Computed values

tetragonal scandium zirconium carbide Sc4ZrC4 [I4/m] | PBEsol | bulk resistivity at room temperature 61.0 μΩ cm
tetragonal intermetallic W2IrRu [P4/mmm] | PET-OMAD-S (machine-learned potential) | atomic volume 14.6 Å3/atom
Al4SiGe3O14 [R-3m] | PBEsol | elastic Debye temperature θ_D 594.0 K
tetragonal intermetallic LaRuIrGa2 [I-4m2] | HSE06 | lowest ω_opt(Γ) (< 0 if imaginary) 67.00 cm^-1
trigonal vanadium ditelluride (VTe2) [P-3m1], +3.6% shear strain between [1-100] and [0001] | r2SCAN+D3(BJ) (remark: doubtful: the cells may be in different spin or electronic states, so their differences needn't come from the stated change; without LO-TO splitting) | highest-frequency Γ mode without LO–TO splitting 266 cm^-1
rhombohedral intermetallic TaIrCoAl [R3m] | PBEsol+DMFT | highest long-lived on-site d-electron moment in the paramagnetic (PM) phase 1.626 μ_B | maximum equal-time d-shell moment 1.901 μ_B
monoclinic SrOBr [C2/m] | HISS | calculated lowest direct bandgap 5.820 eV
tetragonal In5N4Sb [I-4] | HSE06 | formation energy per atom 0.21 eV/atom
orthorhombic barium silver oxide BaAgO2 [Cmmm] | r2SCAN | lattice parameter a 6.040 Å | b-axis lattice constant 6.043 Å | cell parameter along the c axis 3.670 Å | calculated density 6.872 g/cm^3 | average nearest-neighbor distance 2.306 Å | mean bond length at the Ag site for 4-fold coordination 2.136 Å
tetragonal Li2ClBr [P-4m2] | r2SCAN | static k value 4.6
cubic intermetallic YbCo2 [Fd-3m], +3% biaxial strain in the (001) plane | PBEsol | lowest ω_opt(Γ) (< 0 if imaginary) 110.6 cm^-1
AgCuTl2S4 [I-42m] | PBEsol | atomic volume 23.3 Å3/atom
monoclinic InClBr2 [Cm] | HSE06+D3 | mean bond length at the Cl site for 2-fold coordination 2.551 Å
tetragonal gold zirconium sulfide Au4ZrS4 [I-42m] | PBEsol | lowest ω_opt(Γ) (< 0 if imaginary) 12.33 cm^-1
Sr2Nb2O7 [C2/m] | PBEsol | atomic volume 17.6 Å3/atom; vs experiment: Sr2Nb2O7 (Cmc21): volume = 13.58 Å³/atom (diffraction)
orthorhombic yttrium molybdenum nitride YMoN3 [Ama2] | LDA | formation energy per atom -1.22 eV/atom